First-principles data

DFT-r2SCAN gives monoclinic Al7Cu16LaCa5 (Cm, #8) a volume per atom of 17 Å³ per atom.

DFT-r2SCAN predicts that orthorhombic CuY2LiSe4 (Pmn2_1, #31) has a volume per atom of 24 Å³ per atom.

DFT-HSE06 predicts that rhombohedral Y2GeSe (R-3m, #166) has a volume per atom of 25 Å³ per atom.

DFT-r2SCAN gives monoclinic BeGe20Si10N40 (Pm, #6) a volume per atom of 12 Å³ per atom.

DFT-r2SCAN gives Be4Si3BC3N (P63mc) a volume per atom of 9 Å³ per atom.

DFT-r2SCAN gives rhombohedral Cu2PdLa4Si3HCl (R3m, #160) a volume per atom of 21 Å³ per atom.

rev-vdW-DF2 predicts that rhombohedral Y2K2S3 (R-3m, #166) has a volume per atom of 28 Å³ per atom.

DFT-r2SCAN predicts that hcp Cd (P63/mmc) has a volume per atom of 22 Å³ per atom. Experiment gives it a volume of 21.59 Å³/atom (diffraction).

DFT-r2SCAN predicts that Pd3Au3Zn2Al4 (P-3m1) has a volume per atom of 15 Å³ per atom.

DFT-HSE06 gives monoclinic Al4La4BaLi10SiO20 (Cm, #8) a volume per atom of 11 Å³ per atom.

DFT-r2SCAN predicts that trigonal Sn2Al4Pd4Ru (P-3m1, #164) has a volume per atom of 16 Å³ per atom.

r2SCAN+rVV10 predicts that monoclinic In3Li3SiTe4Se4 (P2, #3) has a volume per atom of 29 Å³ per atom.

DFT-HSE06 predicts that tetragonal BeZnO2 (P4_12_12, #92) has a volume per atom of 9 Å³ per atom.

HSEsol predicts that orthorhombic ScAgBr4 (Cmmm, #65) has a volume per atom of 29 Å³ per atom.

DFT-r2SCAN gives triclinic Al9Mg7Sr2BaCsN16 (P1, #1) a volume per atom of 13 Å³ per atom.

DFT-PBEsol predicts that trigonal Hf3Sc3Hg2PbN5 (P3m1, #156) has a volume per atom of 15 Å³ per atom.

r2SCAN+rVV10 predicts that rhombohedral ordered SnSe0.5S0.5 (R3m, #160) has a volume per atom of 26 Å³ per atom.

DFT-r2SCAN gives monoclinic Lu3Ba4HO7I2 (P2_1, #4) a volume per atom of 21 Å³ per atom.

r2SCAN+rVV10 predicts that monoclinic WNbCsO5F2 (P2_1, #4) has a volume per atom of 15 Å³ per atom.

rev-vdW-DF2 gives monoclinic PtSe4 (P2_1/c, #14) a volume per atom of 22 Å³ per atom.

r2SCAN+rVV10 gives sperrylite (platinum diarsenide) a volume per atom of 18 Å³ per atom. When PtAs2 (Pa-3) is measured, the volume is 17.70 Å³/atom (diffraction).

DFT-r2SCAN gives Zr14C10O2N3 (P-3m1) a volume per atom of 13 Å³ per atom.

DFT-PBEsol gives orthorhombic PdTlO2 (Imma, #74) a volume per atom of 14 Å³ per atom.

r2SCAN+rVV10 gives rhombohedral Sc2CsSe4 (R-3m, #166) a volume per atom of 31 Å³ per atom.